Calculated properties

Formula & Symmetry & System & Theory & Remark & Result & experiment \\
\hline
Ge1 Te1 & - & two-dimensional crystal & PBE & - & lowest zone-centre optic mode frequency (negative when imaginary) 57.79 cm⁻¹ & - \\
Nb1 W1 & No. 65 & - & PBE & - & E_f 0.0 eV atom⁻¹ & - \\
Ge1 O8 Si3 & No. 5 & -2.25% equibiaxial strain in (001) & PBE0@PBE & - & calculated Eg^dir 7.564 eV & - \\
Ba2 F2 Ga1 O4 Sc1 & No. 139 & +1% (110) biaxial strain, out-of-plane dimension fixed & LDA & - & mean nearest-neighbor separation 2.156 angstrom; shortest F–X distance (X in the first shell) 2.062 angstrom; largest F–ligand distance in the first coordination shell 2.088 angstrom & - \\
Ge1 Sn7 & No. 215 & -0.75% equibiaxial strain in (110) & r2SCAN & - & mean density of states in a window of roughly ±0.2 eV centred on EF 0.053 states/eV per atom & - \\
Ge3 N8 Si3 & No. 146 & -1.5% equibiaxial strain in (0001) & PBE & - & electron effective mass m* 0.38 m_e & - \\
S8 Ta1 Ti2 V1 & No. 35 & - & PBEsol & - & E_f -1.1 eV atom⁻¹ & - \\
CrNiSe2 & P-3m1 & - & PBEsol & - & total magnetic moment per atom 0.6 μB/atom & - \\
zincochromite (ZnCr₂O₄) & - & -2.4% equibiaxial strain in (001) & MACE-MPA-0 (machine-learned potential) & not the ground state & mean atomic volume 11 Å3/atom & unstrained ZnCr2O4 (Fd-3m): volume 10.32 Å³/atom (298 K, diffraction) \\
PtMoSe4 & P2/m & - & r2SCAN & - & mean density of states in a window of roughly ±0.2 eV centred on EF 0.552 states/eV per atom & - \\
Ga1 Ge1 V1 & No. 43 & - & AM05 & - & mean atomic volume 14 Å3/atom & - \\
Ca3 Fe2 O8 Ti1 & No. 4 & - & r2SCAN & - & total magnetic moment per atom 0.0 μB/atom & - \\
Pb3 S1 Se2 & No. 71 & - & r2SCAN & - & E_f -0.7 eV atom⁻¹ & - \\
Hf1 O4 V1 & No. 31 & - & SCAN & - & electron effective mass m* 2.75 m_e & - \\
Ni1 Pd1 & No. 166 & uniaxial [11-20] strain of -1% & WC & - & total magnetic moment per atom 0.5 μB/atom & - \\
TaNbN2 & P-6m2 & at 12 GPa & PBEsol & - & relative volume change -3.130 % & - \\